{"formula": "BeZn5S6", "sg": "P3m1", "xc": "DFT-PBEsol", "mean atomic volume [Å^3/atom]": 18.4}
{"formula": "tetragonal CaSrO2", "sg": "I41/amd, #141", "xc": "SevenNet-l3i5 (machine-learned potential)", "mean atomic volume [Å^3/atom]": 15.9}
{"formula": "orthorhombic IrLaSr", "sg": "Cmcm, #63", "xc": "DFT (r2SCAN)", "mean atomic volume [Å^3/atom]": 33.3}
{"formula": "tetragonal ZnMgO2", "sg": "P-4m2, #115", "xc": "DFT-PBEsol", "mean atomic volume [Å^3/atom]": 11.8}
{"formula": "VS", "sg": "Pnma", "case": "+1% biaxial strain in the (001) plane", "xc": "DFT (r2SCAN)", "mean atomic volume [Å^3/atom]": 13.7, "experiment": "unstrained VS (Pnma): volume 14.11 Å³/atom (diffraction)"}
{"formula": "orthorhombic InZrSc", "sg": "Cmcm, #63", "xc": "HISS", "remark": "doubtful: a missing or small moment may come from starting with too little spin, or none", "mean atomic volume [Å^3/atom]": 22.6}
{"formula": "tetragonal InMg2Rh3", "sg": "P4/mmm, #123", "xc": "DFT-PBEsol", "mean atomic volume [Å^3/atom]": 15.2}
{"formula": "tetragonal LiNaKAsS4", "sg": "I-4, #82", "xc": "DFT (LDA)", "mean atomic volume [Å^3/atom]": 22.0}